Computed values

| Crystal | Space group | System | Method | Result | observed |
|---|---|---|---|---|---|
| Al3SbAs2 | I-4m2 | - | GGA-PBEsol | hole conductivity effective mass (directional harmonic mean) 0.207 m₀; VRH shear modulus G 34.93 GPa; VRH Young's modulus 88.86 GPa; elastic stiffness constant C11 119.0 GPa; elastic stiffness constant C12 27.54 GPa | - |
| BeZnS2 | P3m1 | -3% biaxial strain in the (0001) plane | GW (G₀W₀@PBE) | theoretical electronic band gap 4.03 eV | - |
| As2CaMg2 | P-3m1, no. 164 | - | GGA-PBE | electron band mass 0.37 m₀ | - |
| WMoGeSi | Pmm2 | - | GGA-PBEsol | K0 213 GPa | - |
| rock-salt PbSe | Fm-3m, no. 225 | +1.5% biaxial strain parallel to (001) | PET-OMAD-S (machine-learned potential) | volume 29.2 Å³/atom | unstrained PbSe (Fm-3m): volume 28.45 Å³/atom (120 K, diffraction) |
| Ga2Y | P6/mmm, no. 191 | - | GGA-PBEsol | density of electronic states g(E) within roughly 0.2 eV on either side of the Fermi level 0.412 states/eV per atom; mean carrier speed at the Fermi energy 6.383 10⁵ m/s; directionally averaged bare plasma frequency 4.903 eV; basal-plane Drude plasma energy ħω_p 5.166 eV; c-axis unscreened plasma energy 4.330 eV; mean ρ0 × λ over crystal directions 14.23 10⁻¹⁶ Ω m² | - |
| ZnO | F-43m | +1% biaxial strain in the (001) plane | GGA-PBE | theoretical electronic band gap 0.67 eV | unstrained ZnO (zinc blende, F-43m): band gap 3.27 eV |
| BN | P-6m2 | - | non-SCC DFTB+LJ (tight binding) | theoretical lowest direct band-gap energy E_dir 3.936 eV | BN (hexagonal (layered), P63/mmc): smallest direct gap 6.42 eV (film, 300 K, photocurrent excitation spectroscopy) |